formula  space group  system  theory  result  measured
AsBeLi  P4/nmm  +2.25% equibiaxial strain in (110)  GW (G0W0 from PBE)  theoretical band gap 1.79 eV  -
BiGeSbSe4  R3m  -  LDA  heat of formation -0.30 eV/atom  -
GeMgNa2O4  C2/m  +1.5% equibiaxial strain in (001)  PBEsol  energy difference ΔE with respect to the unstrained lattice 3.210 meV atom⁻¹; average of the two in-plane principal stresses (tension taken as positive) 3.542 GPa  -
CaCd4La  F-43m  -  PET-MAD-S 1.6 (machine-learned potential)  heat of formation -0.38 eV/atom  -
GaZn  P4/mmm  -  r2SCAN  cell volume per atom 16.5 Å3/atom  -
Co9Fe2Pt  P4/mmm  -  LDA  cell volume per atom 10.5 Å3/atom  -
CaCd2Sb2  P-3m1  -  PBEsol  elastic stiffness constant C44 13.32 GPa; Poisson's ratio (Voigt–Reuss–Hill average) 0.312; aggregate compressional wave velocity V_P 3.443 km/s; transverse sound velocity v_t of the polycrystalline aggregate 1.798 km/s; θ_D from the mean sound velocity 197.9 K  -
In3Sb3Se4Te5  Cm  -  PBE+D3(BJ)  ρ 6.439 g/cm^3; average nearest-neighbor distance ⟨d_NN⟩ 2.853 angstrom; a-axis length 19.47 angstrom; b-axis length 4.138 angstrom; unit-cell edge length c 13.53 angstrom; lattice parameter β (conventional cell) 128.1 deg  -
GeO4Ti  Pmmm  ε_[100] = -2%, uniaxial  rigid-ion Morse (force field)  energy difference ΔE with respect to the unstrained lattice 5.445 meV atom⁻¹; uniaxial stress (+ tensile, − compressive) -8.927 GPa  -
Fe3Te3Tl  P6_3/m  ε_[0001] = +1.6%, uniaxial  PBE  a-axis length 9.425 angstrom; unit-cell edge length c 4.317 angstrom; ρ 7.548 g/cm^3; average nearest-neighbor distance ⟨d_NN⟩ 2.705 angstrom; d_min(Fe–first shell) 2.485 angstrom; largest Fe–ligand distance in the first coordination shell 2.706 angstrom  unstrained Fe3Te3Tl (P63/m): a = 9.35, c = 4.223 Å (diffraction)
ZrTi3O8  C222  -  r2SCAN  theoretical E_g (direct) 2.601 eV  -
CoCuSn2  P-6m2  ε_[11-20] = -1%, uniaxial  PBE  cell volume per atom 18.1 Å3/atom  -